First-principles data

Crystal; Space group; System; Functional; Remark; Result; measured
Sn4S2SeTe; -; 2D slab; HSE06; -; calculated smallest direct gap 1.114 eV; -
HfGeO4; P-421m; -; PBE; -; volume 11.2 Å³ per atom; HfGeO4 (I41/a): volume = 10.34 Å³/atom (diffraction)
Li2TaAsO6; R3, no. 146; -; PW91; -; mean electron effective mass 0.72 electron masses; -
NiCu2Zn; P4/mmm; -1.5% uniaxial strain along [001]; PBE; without LO-TO splitting; highest zone-center phonon frequency 247 cm⁻¹; -
Pb2HfRuO6; Fm-3m, no. 225; +0.75% uniaxial deformation along [110]; PBEsol; -; "density 10.13 g/cm³; mean distance to the nearest neighbour 2.144 Å; shortest distance from Ru to its first shell of neighbours 1.961 Å; longest distance from Ru to its first shell of neighbours 1.966 Å; mean transverse strain -0.250 %"; -
AgCuNiSn; F-43m, no. 216; -; LDA; -; volume 14.4 Å³ per atom; -
InBTeF4; F-43m, no. 216; in the unit cell of InBSeF4; r2SCAN; -; density of states within about 0.2 eV of the Fermi level 0.039 states/eV per atom; -
cubic perovskite KNbO3; -; +1.2% uniaxial deformation along [111]; GW (G0W0@PBE); -; calculated smallest direct gap 3.042 eV; -
CdAl2SiO6; P-3m1, no. 164; -; MACE-MPA-0+D3(BJ) (machine-learned potential); -; elastic constant C44 41.14 GPa; -
CaZrRh2In10; Pmmm; -3.6% uniaxial strain along [001]; PET-MAD-S 1.6 (machine-learned potential); -; volume 21.9 Å³ per atom; -
Ni2Si3; P-3m1, no. 164; -; PBEsol; -; density of states within about 0.2 eV of the Fermi level 0.450 states/eV per atom; -
HfTi2NbN4; P4mm, no. 99; biaxially strained by -0.75% in the (100) plane; PBEsol; -; calculated band gap 0.00 eV; -
InGaN2; R3m, no. 160; -; PET-MAD-S 1.6 (machine-learned potential); without LO-TO splitting; highest zone-center phonon frequency 663 cm⁻¹; -
CdScS2Cl; P2/m; -; r2SCAN; -; hole mass (harmonic mean over directions) 1.091 m_e; -
SnSi2O6; C222; +2% uniaxial strain along [010]; LDA; -; "longest distance from O to its first shell of neighbours 1.606 Å; mean transverse strain -0.665 %"; -
CrFeB2; I41md, no. 109; -; revPBE; -; net magnetic moment 0.51 μB per atom; -
Bi2Te2Se; -; 2D slab; WC; -; calculated band gap 0.84 eV; -
NiRuCl6; C2; -; r2SCAN; -; net magnetic moment 0.00 μB per atom; -
AgAlSSe; Cc; -0.75% biaxial strain in the (010) plane; PBE; -; "hole mass (harmonic mean over directions) 0.508 m_e; energy relative to the unstrained cell 0.759 meV/atom; mean in-plane stress, positive in tension -0.659 GPa"; -
CdRuPBi; R3m, no. 160; -; PET-OMAD-S (machine-learned potential); -; lowest optical phonon at the zone centre (negative if imaginary) 32.03 cm⁻¹; -
Hf2Ti2S4TeSe3; -; 2D slab, -1.5% uniaxial strain along the shortest lattice vector; revPBE; doubtful; electron affinity 5.26 eV; -
Mg2SbTe2; P63/mmc, no. 194; -; PBE+D3(BJ); -; formation energy -0.28 eV per atom; -
HfCl4; P2/c, no. 13; +1% uniaxial deformation along [100]; LDA; -; volume 23.4 Å³ per atom; unstrained HfCl4 (P2/c): volume = 27.35 Å³/atom (diffraction)
Au3In4Sn2; P-3m1; +0.75% uniaxial strain along [0001]; r2SCAN; -; mean transverse strain -0.277 %; -
InGa3O6; R-3, no. 148; R-3 ordering, 50% unlike pairs; PBEsol; -; "density 6.665 g/cm³; mean distance to the nearest neighbour 1.960 Å; lattice constant a 5.133 Å; lattice constant c 27.51 Å"; -
RuRhCo2; C2/m; +1% biaxial strain in the (100) plane; PBE; -; volume 12.7 Å³ per atom; -
Ni8Ge3Si; Pmm2; -1.5% uniaxial strain along [010]; r2SCAN; -; volume 11.2 Å³ per atom; -
WTi3Si4; Pm, no. 6; -; PBEsol; -; volume 14.3 Å³ per atom; -
HfZrMo4; F-43m, no. 216; -2% uniaxial deformation along [001]; PBE; -; "density 9.980 g/cm³; mean distance to the nearest neighbour 2.811 Å; shortest distance from Hf to its first shell of neighbours 3.099 Å; longest distance from Hf to its first shell of neighbours 3.281 Å; mean transverse strain 0.754 %"; -
AgSn3; P-6m2, no. 187; -; MACE-MPA-0 (machine-learned potential); without LO-TO splitting; highest zone-center phonon frequency 108 cm⁻¹; -
MnCoPdNi; Pmmm, no. 47; -3% biaxial strain in (100), no Poisson relaxation; PBE; -; net magnetic moment 1.46 μB per atom; -
SrCu2Ge2; I4/mmm, no. 139; -; PW91; -; density of states within about 0.2 eV of the Fermi level 0.313 states/eV per atom; -